{"formula": "Li7TlAg32F40", "sg": "P1, triclinic", "xc": "HSE06 hybrid DFT", "theoretical bandgap [eV]": 1.63}
{"formula": "CdTi4(AsO4)6", "sg": "R-3, rhombohedral", "xc": "r2SCAN meta-GGA", "theoretical bandgap [eV]": 3.50}
{"formula": "Sc2TiWN4", "sg": "Pmmn, orthorhombic", "xc": "r2SCAN meta-GGA", "theoretical bandgap [eV]": 0.00}
{"formula": "Sm2(O2)(SeO3)2·2H2O", "sg": "P21/c, monoclinic", "xc": "HSE06 hybrid DFT", "remark": "4f levels left out", "theoretical bandgap [eV]": 4.75}
{"formula": "Ca4SnO2", "sg": "Pnma", "xc": "HSE06 hybrid DFT", "theoretical bandgap [eV]": 0.00}
{"formula": "BeSi4O9", "sg": "C2", "xc": "HSE06 hybrid DFT", "theoretical bandgap [eV]": 7.55}
{"formula": "Nb2SiTe4", "sg": "P21/c, monoclinic", "expt.": "band gap = 0.3 eV (monoclinic layered, single crystal, 77 K, ARPES)", "xc": "HSE06 hybrid DFT", "theoretical bandgap [eV]": 0.35}
{"formula": "KZn8GaAl10S24", "sg": "P1, triclinic", "xc": "HSE06 hybrid DFT", "theoretical bandgap [eV]": 4.02}
{"formula": "CsAlSb4Si2Se12", "sg": "P-42c, tetragonal", "xc": "HSE06 hybrid DFT", "theoretical bandgap [eV]": 2.41}
{"formula": "Ba7Ca16BeBr48", "sg": "P31m", "xc": "r2SCAN0", "theoretical bandgap [eV]": 6.37}
{"formula": "ThTc3B2", "sg": "P6/mmm, hexagonal", "xc": "r2SCAN meta-GGA", "theoretical bandgap [eV]": 0.00}
{"formula": "TlBa2SmO5", "sg": "Pnma, orthorhombic", "xc": "HSE06 hybrid DFT", "remark": "4f levels left out", "theoretical bandgap [eV]": 2.13}
{"formula": "Ag2BeGeS4", "sg": "Pc, monoclinic", "xc": "HSE06 hybrid DFT", "theoretical bandgap [eV]": 2.76}
{"formula": "SrSnSe2", "sg": "P21/c, monoclinic", "xc": "HSE06 hybrid DFT", "theoretical bandgap [eV]": 1.42}
{"formula": "In15IrTaV15O64", "sg": "P1, triclinic", "xc": "r2SCAN meta-GGA", "theoretical bandgap [eV]": 1.01}
{"formula": "PaAs", "sg": "Fm-3m", "xc": "r2SCAN meta-GGA", "theoretical bandgap [eV]": 0.00}
{"formula": "KIn6SbAs4Te2", "sg": "P-4m2, tetragonal", "xc": "HSE06 hybrid DFT", "theoretical bandgap [eV]": 0.50}
{"formula": "ordered Cd0.75Zn0.25Te", "sg": "P63mc, hexagonal", "xc": "HSE06 with spin-orbit coupling", "theoretical bandgap [eV]": 1.43}
{"formula": "NaZnInSeS2", "sg": "R3m", "xc": "HSE06 hybrid DFT", "theoretical bandgap [eV]": 2.30}
{"formula": "CoNi3Si8", "sg": "Pm-3m", "xc": "r2SCAN meta-GGA", "theoretical bandgap [eV]": 0.00}
{"formula": "ordered Ba0.125Ca0.875CuN", "sg": "I-4m2, tetragonal", "xc": "HSE06 hybrid DFT", "theoretical bandgap [eV]": 1.15}
{"formula": "BaTi(PO4)2", "sg": "C2/m, monoclinic", "expt.": "BaTi(PO4)2 (phase not stated): band gap = 3.8 eV (298 K)", "xc": "HSE06 hybrid DFT", "theoretical bandgap [eV]": 4.45}
{"formula": "Na4Sn2Si3O12", "sg": "R-3c", "xc": "r2SCAN meta-GGA", "theoretical bandgap [eV]": 4.11}
{"formula": "K7Mo3O13", "sg": "P-1, triclinic", "xc": "r2SCAN+U", "theoretical bandgap [eV]": 2.02}